Computed values

- TiBe3 (R-3m, No. 166), (10-14) surface plane: r2SCAN+rVV10 surface energy per unit area 2.90 J m-2
- Ge3N4 (I-43d, No. 220): DFT (r2SCAN) bulk modulus K 206 GPa [expt.: Ge3N4 (Fd-3m): bulk modulus 295 GPa (powder, high-pressure equation of state)]
- HgW4S8 (R-3m, No. 166): DFT (r2SCAN) heat of formation -0.83 eV atom⁻¹
- rock-salt GeS (Fm-3m, No. 225): DFT (r2SCAN) density ρ 4.43 g cm⁻³, E_coh per atom 3.56 eV atom⁻¹, Fermi-level density of states 0.003 per eV per atom [expt.: GeS (Pnma): cohesive energy 715 kJ/mol (heats of formation); GeS (amorphous): density 3.31 g/cm³]
- Sc4Pd3Sn (Im-3m): DFT (r2SCAN) bulk modulus K 108 GPa
- Ag7RhP8N16 (P2, No. 3): r2SCANh (remark: the magnetic order is undecided) net magnetization 0.00 μ_B/atom
- stannite-type Cu2ZnSiTe4: hybrid DFT (HSE06) net magnetization 0.00 μ_B/atom
- NaLiRh5Au5In20 (Cm, No. 8): DFT (r2SCAN) bulk modulus K 87 GPa
- In17PaMo2TcO36 (P1, No. 1): DFT (r2SCAN) (remark: the magnetic order is undecided) net magnetization 0.05 μ_B/atom
- Ni2Te (P-3m1, No. 164): DFT (r2SCAN) density ρ 7.68 g cm⁻³, energy relative to competing phases 8 meV atom⁻¹, E_coh per atom 3.99 eV atom⁻¹, Fermi-level density of states 0.61 per eV per atom
- Na2Zr3O2N2 (P-3m1, No. 164): r2SCAN+rVV10 shear modulus G 32 GPa, Young's modulus (Y) 87 GPa
- Cs3InO3 (P21/c, No. 14), (1 0 0) surface plane: DFT (r2SCAN) H2 adsorption energy ΔE_ads in the molecular state from r2SCAN -0.16 eV
- PaOI3 (C2/m, No. 12), (1 0 1) surface plane: r2SCAN+rVV10 surface energy per unit area 0.13 J m-2
- MgPdIn (F-43m, No. 216): DFT-PBEsol shear modulus G 19 GPa, Young's modulus (Y) 52 GPa
- Rh2Mo3O12 (Cmmm, No. 65): r2SCAN+U heat of formation -1.52 eV atom⁻¹
- Al3SbTe3 (C2221, No. 20): r2SCAN+rVV10 cell volume per atom 31.0 Å3/atom
- NiV4S8 (C2/m): DFT (r2SCAN) calculated E_gap 0.22 eV
- BaHf9N12 (C2/m, No. 12): r2SCAN+rVV10 shear modulus G 70 GPa, Young's modulus (Y) 179 GPa
- Ba16AgAl6NbSb8S40 (Cm): HSEsol heat of formation -1.52 eV atom⁻¹
- RaBa3O4 (Pm-3m, No. 221): DFT (r2SCAN) cell volume per atom 21.9 Å3/atom
- HfTa2N3 (P3112, No. 151): DFT (r2SCAN) calculated E_gap 0.00 eV
- ordered SnSe1.5S0.5 (Pmmn, No. 59), (0 0 1) surface plane: band alignment in G0W0 (on r2SCAN's bands) (remark: about 0.4 eV more on a face of like energy) ionisation energy of the most stable surface (G₀W₀) 6.43 eV, electron affinity from one-shot GW 5.01 eV
- IrSbS (Pca21, No. 29): DFT (r2SCAN) cell volume per atom 18.7 Å3/atom [expt.: volume 18.23 Å³/atom (diffraction)]
- LiTa3Os4 (P4/mmm, No. 123), (1 0 1) surface plane: DFT (r2SCAN) surface energy per unit area 3.35 J m-2